Calculated properties

Task: estimate the HSE06 result for YPS (Pnma).
Answer: calculated direct gap E_g^dir 0.92 eV

Task: estimate the r2SCAN+rVV10 result for Li2In2SiSe4 (Ibam).
Answer: pressure coefficient of the mean refractive index 72.10 10⁻³ per GPa, stress-optical constant C_max 86.22 per TPa, maximum M_2 (longitudinal acoustic mode) 272.9 10⁻¹⁵ s³/kg and Brillouin figure (n⁷p²/ρv)_max 2675 10⁻⁹ m² s/kg

Q: What does LDA give for CaMg (Pm-3m)?
A: The volume is 28.7 Å³ per atom.

Task: estimate the r2SCAN result for Ba2Cu2Hg (R-3m).
Answer: magnetic moment per atom 0.08 μ_B/atom

Q: What does r2SCAN give for ordered SrMg0.75Hg0.25 (Im-3m)?
A: The calculated energy gap is 0.00 eV.

Task: estimate the a calculation of effective masses (r2SCAN on HSE06's structure, without spin-orbit coupling) result for chalcopyrite BeSiAs2.
Answer: average effective mass of holes 0.36 m₀, m*_DOS,e 1.03 m₀, smallest principal value of the conduction-band effective mass tensor 0.30 m₀, m*_e along the heaviest axis 0.37 m₀, energy of the next band above the CBM at the same k-point, relative to the CBM 0.22 eV and density of states effective mass of holes m_dh 1.09 m₀

Q: What does PBEsol give for LaMgSiAs (P-3m1)?
A: The bulk resistivity at room temperature is 33.7 uOhm cm.

Experiment gives MgF2 (rutile, P42/mnm) a highest zone-centre phonon of 511.2 cm⁻¹ (single crystal, 300 K, Raman spectroscopy).
Task: estimate the r2SCAN result for MgF2 (Pbcn).
Answer: slope of wavenumber versus pressure for the highest mode at the Brillouin zone centre 6.68 cm⁻¹ per GPa, mode Grüneisen parameter of the highest-frequency zone-center phonon 1.29, pressure shift rate dν/dP of the highest-wavenumber Raman band 6.68 cm⁻¹ per GPa, lowest mode Grüneisen parameter among Γ-point phonons above 50 cm⁻¹ -0.82, bulk modulus B under hydrostatic conditions 101 GPa and maximum zone-center phonon frequency without the nonanalytic correction 525 1/cm

Q: What does a calculation of effective masses (r2SCAN on HSE06's structure, without spin-orbit coupling) give for BiAlTeO6 (P6_322)?
A: The lowest hole effective mass in any crystal direction is 0.68 m₀, the m_h* along the heaviest direction is 0.94 m₀, the separation ΔE between the top valence band and the next lower band at the hole band edge is 0.89 eV, the minimum CB to CB+1 separation ΔE_min around the CBM is 0.96 eV, the minimum VB1–VB2 splitting over states near the VBM is 0.74 eV and the energy separation between the CBM and the opposite-spin conduction band edge is 0.00 eV.

Task: estimate the LDA result for Cs2MgGeCl6 (Fm-3m).
Answer: TD-DFT optical penetration depth δ_p at λ = 30.4 nm 129.0 nm, TD-DFT optical penetration depth δ_p at λ = 58.4 nm 11.7 nm, 30.4 nm reflectivity calculated with time-dependent DFT 0.35 %, 58.4 nm reflectivity calculated with time-dependent DFT 12.4 % and ratio of the absorption depth at 30.4 nm to that at 58.4 nm 11.0

Q: What does strained cells' stresses (r2SCAN) give for YSeF (P-6m2) (temperature: 300, bands: hse06, carriers: holes, doping: 19)?
A: The longitudinal modulus C_L as entered in AMSET is 166 GPa.

Task: estimate the optB86b-vdW result for Ta2TcSbS6 (C2/m).
Answer: formation energy per atom -0.95 eV per atom